First-principles data

Sr2MnSeO6 in I4/m, No. 87; PET-OMat-S (machine-learned potential) (remark: not the ground state); volume: 13 A^3/atom
Ag3ZrF7 in Cm, No. 8; r²SCAN; volume: 15 A^3/atom
Cu3AsS4 in P-43m, No. 215, +2% biaxial strain in the (111) plane; PET-MAD-S 1.6 (machine-learned potential); volume: 19 A^3/atom; vs experiment: unstrained Cu3AsS4 (Pmn21): volume 18.46 Å³/atom (diffraction)
TiWS2Te2 in P3m1, No. 156; rev-vdW-DF2; volume: 23 A^3/atom
Cu2Sb-type manganese aluminum germanide, -2% biaxial strain in the (110) plane; HSE06 (remark: doubtful); volume: 16 A^3/atom; vs experiment: unstrained MnAlGe (P4/nmm): volume 15.15 Å³/atom (diffraction)
RbH2I in Pmmn, No. 59; GGA-PBEsol; volume: 33 A^3/atom
Zr6Ta3Ir2Rh in Cmmm, No. 65, +0.75% biaxial strain in the (100) plane; r²SCAN; volume: 19 A^3/atom
Co2SbAsS2 in P21, No. 4; LDA; volume: 15 A^3/atom